First-principles data

Formula, Symmetry, Case, Method, Remark, Result, measured
Ti2MnFeIr2Al2, P-4m2, -, r2SCAN, -, volume 13.3 Å^3/atom, -
Ca2MnO3Br, P4/nmm, -, r2SCAN+D3(BJ), not the ground state, net spin moment 0.57 μB/atom, -
TiMo2TaSi4, Pmm2, -2.4% biaxial strain in the (100) plane, SevenNet-0 (machine-learned potential), -, volume 15.3 Å^3/atom, -
FrCrS2, R-3m, -, PBEsol, -, ΔHf -0.82 eV per atom, -
Sn2ZrS3Te3, P3m1, -, SG4, -, average DOS within approximately ±0.2 eV of the Fermi level 0.267 states/eV per atom, -
ordered PtIn0.75Al0.25, I4/mmm, -, rev-vdW-DF2, doubtful: it includes the strain energy of another functional's geometry, ΔHf -0.42 eV per atom, -
SnPtS4, P-4m2, +1% uniaxial strain along [001], MACE-MPA-0 (machine-learned potential), -, ΔE vs. the undeformed cell 0.358 meV per atom; applied uniaxial stress (σ > 0 for tension) 0.512 GPa, -
Li4CrFe3O8, P2/m, -2.4% biaxial strain in the (001) plane, LDA, doubtful, average DOS within approximately ±0.4 eV of the Fermi level 0.638 states/eV per atom; spin polarisation of the electronic states near the Fermi level 4.76 %; largest single-site spin moment (m_max) 3.654 μ_B, -
cesium vanadium trichloride (CsVCl3), P63/mmc, +1% biaxial strain in the (0001) plane, r2SCAN, "doubtful: the run may have ended in a false, metastable or unconverged electronic or spin state", volume 27.4 Å^3/atom, unstrained CsVCl3 (P63/mmc): volume 26.79 Å³/atom (diffraction)
PtNi7, P-6m2, +1% uniaxial strain along [11-20], r2SCAN, -, net spin moment 0.67 μB/atom, -
molybdenum ditelluride (MoTe2), P-6m2, -, LDA, -, calculated lowest direct bandgap 0.977 eV, MoTe2 (P63/mmc): smallest direct gap 1.06 eV (spectroscopic ellipsometry)
Rb2CaMgAs2, P-4m2, -, HSE06, -, elastic tensor component C33 35.87 GPa; elastic tensor component C44 10.20 GPa; Poisson's ratio (Voigt–Reuss–Hill average) 0.253; aggregate compressional wave velocity VP 3.660 km/s; S-wave velocity of the polycrystalline material 2.104 km/s; θD from elastic constants 219.5 K, -
UPt, Cmcm, +2.4% biaxial strain in the (001) plane, PBEsol+SOC, doubtful, average DOS within approximately ±0.2 eV of the Fermi level 2.397 states/eV per atom; maximum absolute site-resolved orbital moment m_orb 0.539 μ_B, -
CrPd3, I4/mmm, -0.8% biaxial strain in the (001) plane, SevenNet-l3i5 (machine-learned potential), -, volume 14.9 Å^3/atom, -
ordered Sn0.5Ge0.5, Amm2, -, PBEsol, -, average DOS within approximately ±0.2 eV of the Fermi level 0.385 states/eV per atom, -
ThCr2Si2-type BaPd2As2, -, at 4.5 GPa, PBEsol, -, ΔV/V -4.825 %, -
chalcopyrite copper aluminum diselenide, I-42d, +0.5% uniaxial strain along [001], SCAN, -, volume 21.5 Å^3/atom, unstrained CuAlSe2 (I-42d): volume 21.54 Å³/atom (diffraction)
Cd3Mg5S4Se4, P3m1, -, HSE06, -, calculated lowest direct bandgap 2.357 eV, -
RbCaSbCl6, P312, -, PET-MAD-S 1.6 (machine-learned potential), without LO-TO splitting, highest phonon wavenumber at q = 0 (without LO–TO splitting) 259 cm⁻¹, -
Mg3TaAu4, P4/mmm, -, PBEsol, -, average DOS within approximately ±0.2 eV of the Fermi level 0.386 states/eV per atom; polycrystalline shear modulus in the Voigt-Reuss-Hill approximation 42.72 GPa; VRH Young's modulus 114.0 GPa; elastic tensor component C11 151.9 GPa; elastic tensor component C12 90.79 GPa; elastic tensor component C13 103.5 GPa, -
scandium oxyiodide (ScOI), C2/m, -, rVV10, -, directionally averaged hole effective mass (harmonic mean) 0.713 m₀, -
YIrAl6, P4/mmm, -, PBEsol, -, volume 18.6 Å^3/atom, -
W4Ge3Si5, Cm, -, LDA, -, calculated bandgap energy 0.00 eV, -
Ag2CdSiSe2Te2, C2, -, HSEsol, -, calculated bandgap energy 1.16 eV, -
MoFe3B4, Pm, -, MGGAC, -, net spin moment 0.88 μB/atom, -
KBaTa2O6, Fm-3m, -, MACE-MPA-0 (machine-learned potential), -, aggregate compressional wave velocity VP 6.152 km/s; S-wave velocity of the polycrystalline material 3.471 km/s; θD from elastic constants 481.4 K, -
LiH4PCO3, P21/c, "+2.4% uniaxial strain along [010], other dimensions held", HSE06+D3(BJ), -, me* 0.63 m₀, -
W2IrRh3Al2, Cmmm, -, OFR2, doubtful: it includes the strain energy of another functional's geometry, ΔE relative to the I4mm configuration 0.047 meV per atom, -
Ni2Ga2Se5, P-3m1, -, LDA, -, incompressibility 49 GPa, -
Sc4SnSe3, Cmmm, -2.25% biaxial strain in the (010) plane, LDA, -, average DOS within approximately ±0.2 eV of the Fermi level 0.473 states/eV per atom, -
InSb4Te7, P-3m1, -, HSE06, -, average DOS within approximately ±0.4 eV of the Fermi level 0.203 states/eV per atom, -
ordered In0.75Al0.25As, Cm, P1 order with 46% unlike pairs, PBEsol, -, ΔE relative to the Cm configuration -4.556 meV per atom, -